DFT results

## TiPd2Pt [I4/mmm]
r2SCAN meta-GGA results
V/N: 15 Å³/atom

## Na2BaNb2O7 [I4/mmm]
r2SCAN meta-GGA results
V/N: 14 Å³/atom

## tetradymite-type Bi2Te2Se [R-3m]
r²SCAN+rVV10 results
V/N: 33 Å³/atom

## Tl<sub>2</sub>Te<sub>3</sub> (dithallium tritelluride) [Cc]
r²SCAN+rVV10 results
V/N: 35 Å³/atom
lab value: volume 32.91 Å³/atom (diffraction)

## CaGa2O4 [Fd-3m]
HSE06 hybrid DFT results
V/N: 12 Å³/atom
lab value: CaGa2O4 (P21/c): volume 13.29 Å³/atom (diffraction)

## Br<sub>4</sub>NbO<sub>2</sub>W [Cm]
r²SCAN+rVV10 results
V/N: 22 Å³/atom

## BiCaI [P2<sub>1</sub>/m]
r²SCAN+rVV10 results
V/N: 32 Å³/atom

## AlCdSbTe [Pmn2<sub>1</sub>]
r2SCAN meta-GGA results
V/N: 32 Å³/atom